Computed values

According to HSE06@PBE, the rhombohedral YOF (0001) surface (18.8 Å film) has a calculated band gap of 6.38 eV. As measured, bulk YOF (R-3m) has a band gap of 7.2 eV (powder). According to PBE, beta-Sn3N4 (remark: doubtful: it includes the strain energy of another functional's geometry) has an energy of formation of 0.45 eV per atom.